DFT results

## CaTaNbRu$_3$ [I4/mmm]
vdW-DF-cx results
remark: doubtful: it includes the strain energy of another functional's geometry
formation energy per atom: -0.24 eV per atom

## zinc diphosphide [Pna2$_1$], at a pressure of 10 GPa
PBEsol results
atomic volume: 17.5 A^3/atom
experiment: ZnP2 (P43212) at ambient pressure: volume = 19.82 Å³/atom (diffraction)

## cubic NaTaO3 [Pm-3m]
B3LYP results
polycrystalline Poisson's ratio ν (Hill average): 0.259
longitudinal sound velocity v$_l$ (polycrystalline): 7.372 km/s
polycrystalline transverse sound velocity: 4.206 km/s
Debye temperature Θ$_D$ from the average sound velocity: 599.9 K

## 2H delafossite cuprous chromite, -1.5% isotropic strain within the (0001) plane
MACE-MPA-0 (machine-learned potential) results
atomic volume: 11.3 A^3/atom
experiment: unstrained CuCrO2 (P63/mmc): volume = 10.92 Å³/atom (diffraction)